Computed values

Compound & Space group & System & Theory & Remark & Result & experiment \\
\hline
rock salt zinc(II) oxide & - & - & vdW-DF & - & mean atomic volume 10.5 Å^3/atom & ZnO (P63mc): volume = 11.90 Å³/atom (293 K, diffraction) \\
LiBeP (lithium beryllium phosphide) & P4/nmm & +1% biaxial strain in the (001) plane & GW (G0W0 from LDA) & - & calculated band gap 2.05 eV & - \\
boron nitride & - & freestanding sheet & GFN1-xTB (tight binding) & without LO-TO splitting & maximum zone-center phonon frequency (no LO-TO splitting) 1254 cm⁻¹ & - \\
titania-II & Pbcn & -0.75% biaxial strain in the (100) plane & Buckingham (force field) & - & elastic strain energy 0.923 meV per atom; average of the two in-plane principal stresses (tension taken as positive) -1.998 GPa & - \\
Hf₂NbTiO₈ (hafnium niobium titanium oxide) & P4̄2m & - & MACE-MPA-0 (machine-learned potential) & - & formation enthalpy -3.28 eV/atom & - \\
SrCo₂ZrO₆ (strontium cobalt zirconium oxide) & P4/mmm & at 12 GPa & revTPSS & doubtful & electronic density of states near the Fermi level (within about 0.2 eV) 0.146 states/eV per atom & - \\
intermetallic PdPt₅ & P6̄m2 & - & EAM (force field) & - & softest optical mode frequency at q = 0 (negative if unstable) 30.89 cm⁻¹ & - \\
SnSi₃C₂Ge₂ & Pm & - & PET-MAD-S 1.6 (machine-learned potential) & - & softest optical mode frequency at q = 0 (negative if unstable) 67.52 cm⁻¹ & - \\
cubic perovskite YAlO3 & Pm-3m & - & r²SCAN & - & mean atomic volume 10.0 Å^3/atom & YAlO3 (P63/mmc): volume = 12.34 Å³/atom (diffraction) \\
zirconium orthosilicate & Cmmm & at 6 GPa & GLLB-SC & - & conduction-band effective mass 0.69 mₑ & - \\
SnGe₂Si₃N₈ & Pm & +1.2% biaxial strain in the (010) plane & r²SCAN & - & elastic strain energy 4.368 meV per atom; average of the two in-plane principal stresses (tension taken as positive) 4.873 GPa & - \\
intermetallic ThZn₂ & P6/mmm & on the lattice of ThNi2 & r²SCAN & doubtful & mean Fermi velocity ⟨vF⟩ 3.636 10⁵ m/s & - \\
PbPS₃ & - & freestanding sheet, on the lattice of SnPS3 & HSE06@PBE & - & conduction band minimum below the vacuum level 3.74 eV & - \\
InGaSb₂ (indium gallium antimonide) & Pmc2₁ & - & GGA-PBE & doubtful & Debye temperature from elastic constants 209.6 K & - \\
CePd2Si2 & I4/mmm & - & GGA-PBEsol & - & mean atomic volume 17.1 Å^3/atom & - \\
SnGeO₄ & Cmmm & -1.5% biaxial strain in the (010) plane & CHGNet 0.3.0 (machine-learned potential) & - & elastic strain energy 7.814 meV per atom; average of the two in-plane principal stresses (tension taken as positive) -7.953 GPa & - \\
BiAsSe₂Te & R3m & - & PET-OMAD-S+D3(BJ) (machine-learned potential) & - & mean atomic volume 25.1 Å^3/atom & - \\
SrCaPbTiO₆ & I4̄ & -0.75% biaxial strain in the (001) plane & GGA-PBE & - & calculated min. direct gap 1.821 eV & - \\
hexagonal close-packed platinum & - & +4.5% biaxial strain in the (0001) plane & LAK & - & mean Fermi velocity ⟨vF⟩ 2.702 10⁵ m/s; elastic strain energy 52.07 meV per atom; average of the two in-plane principal stresses (tension taken as positive) 7.499 GPa & - \\
Hf₅Ge₃ (hafnium germanide) & P6₃/mcm & -1% biaxial strain in the (10-10) plane & r²SCAN & - & mean atomic volume 18.6 Å^3/atom & - \\
cadmium gallium oxide spinel & - & +2% uniaxial strain along [110] & HSE06@PBE & - & calculated min. direct gap 2.974 eV & unstrained CdGa2O4 (Fd-3m): band gap = 3.5 eV (powder, diffuse reflectance) \\
CdI2 & P42/nmc & - & r²SCAN+D3(BJ) & - & conduction-band effective mass 0.27 mₑ & - \\
intermetallic HfMn₂ & P6₃/mmc & +2% biaxial strain in the (11-20) plane & LDA & - & electronic density of states near the Fermi level (within about 0.4 eV) 1.264 states/eV per atom; elastic strain energy 7.701 meV per atom; average of the two in-plane principal stresses (tension taken as positive) 4.596 GPa & - \\
GeS & Ibam & - & rVV10 & - & mean atomic volume 23.3 Å^3/atom & GeS (Pnma): volume = 20.54 Å³/atom (diffraction) \\